Computed values

compound; space group; system; functional; remark; calculated band gap [eV]; experiment
hexagonal scandium copper silicide (Sc3Cu4Si2); P-62m, #189; (10-10) facet, film 21.9 angstroms in thickness; WC; -; 0.00; -
monoclinic tungsten phosphide (WP4); C2/c, #15; (001) facet, film 5.4 angstroms in thickness; r2SCAN+SOC; -; 0.00; -
(100)-oriented tetragonal La3Co2Si2N3 surface; I4/mmm, #139; film 3.8 angstroms in thickness; DFT-HSE06; -; 0.00; -
monoclinic tantalum molybdenum sulfide (TaMo2S6); Cm, #8; 2D sheet, 1 ML; HSE06+D3(BJ); -; 0.00; -
BaSrAu4; Immm; -; DFT-HSE06; -; 0.00; -
tetragonal indium bismuth antimonide (In2BiSb); P4mm, #99; -; DFT-r2SCAN; doubtful: it relaxed to a cell whose proportions differ from the given one's by over 8%; 0.00; -
orthorhombic Hf4SiC2; Cmcm, #63; -; DFT-PBEsol; -; 0.00; -
monoclinic CaAlSiN3; P21, #4; -; r2SCAN+D3(BJ); -; 3.83; CaAlSiN3 (alloy, Cmc21): band gap 5.0 eV
(100)-oriented tetragonal intermetallic Hf8Sn surface; I4/mmm, #139; film 14.2 angstroms in thickness; DFT-r2SCAN; -; 0.00; -
Sc4In2O; I4/mmm; (001) surface, 7.5 Å film; WC; -; 0.00; -
tetragonal ordered InP0.2As0.4Sb0.4; I-4m2, #119; -; DFT-PBEsol; -; 0.00; -
orthorhombic platinum aluminum oxide (PtAlO4); Pmmm, #47; -; DFT-r2SCAN; -; 0.00; -
(100)-oriented orthorhombic ordered Ge2.5Si1.5C surface; Imm2, #44; film 7.2 angstroms in thickness; DFT-HSE06; -; 0.00; -
Rb2HfF6; P-3m1; (11-20) surface, 12.2 Å film; DFT-HSE06; -; 8.09; -
(11-20)-oriented trigonal ordered Mg0.5Hg0.25Zn0.25Te surface; P3m1, #156; film 11.2 angstroms in thickness; DFT-HSE06; -; 2.19; -
(001)-oriented trirutile MgBi2O6 surface; -; film 14.7 angstroms in thickness; MVS; -; 0.98; MgBi2O6 (P42/mnm): band gap 1.8 eV (approximate, n-type conducting)
La6CO5; C2/m; (010) surface, 10.9 Å film; DFT-HSE06; -; 0.00; -
HgPb2Br4; C2/m; (110) surface, 12.7 Å film; DFT-HSE06; -; 2.56; -
monoclinic lanthanum platinum germanide (LaPtGe3); P2/m, #10; -; OFR2; -; 0.00; -
Cu2RuBr6; R-3; -; DFT-HSE06; -; 0.00; -
(11-20)-oriented rhombohedral MgCN2 surface; R-3m, #166; film 6.5 angstroms in thickness; DFT-HSE06; -; 4.83; -
monoclinic Mg4W3TeO16; C2, #5; -; DFT-HSE06; -; 4.70; -
monoclinic ordered ZrSi0.25Ge1.75; Cm, #8; -; DFT-r2SCAN; -; 0.00; -
ZrRh2; -; (100) film, about 11 Å thick; DFT-r2SCAN; -; 0.00; -
rubidium scandium oxide (RbScO2); -; (110) thin film, approximately 10 Å thick, indexed in the ordered unit cell, with Cs on the outermost Rb sites; HISS; -; 4.38; -
(010)-oriented orthorhombic Mg3S2Se surface; Immm, #71; film 7.9 angstroms in thickness; HISS; -; 3.38; -
monoclinic intermetallic FeCoMn4; P21/m, #11; -; DFT-PBEsol; doubtful; 0.00; -
tetragonal titanium vanadium nitride (TiV2N); P4/nmm, #129; (100) facet, film 6.0 angstroms in thickness; DFT-r2SCAN; -; 0.00; -
Ta3Te4; P63/m; (0001) surface, 7.1 Å film; DFT-HSE06; -; 0.00; -
(110)-oriented orthorhombic Sr2OTe surface; Cmcm, #63; film 4.1 angstroms in thickness; r2SCAN+D3(BJ)-ATM; -; 2.20; -
hexagonal scandium indium bismuth nitride (Sc4InBiN2); P-6m2, #187; (11-20) facet, film 6.6 angstroms in thickness; DFT-PBEsol; -; 0.00; -
Bi2S2Te; R3m; sheet, 1 layer; sX-LDA; -; 1.32; -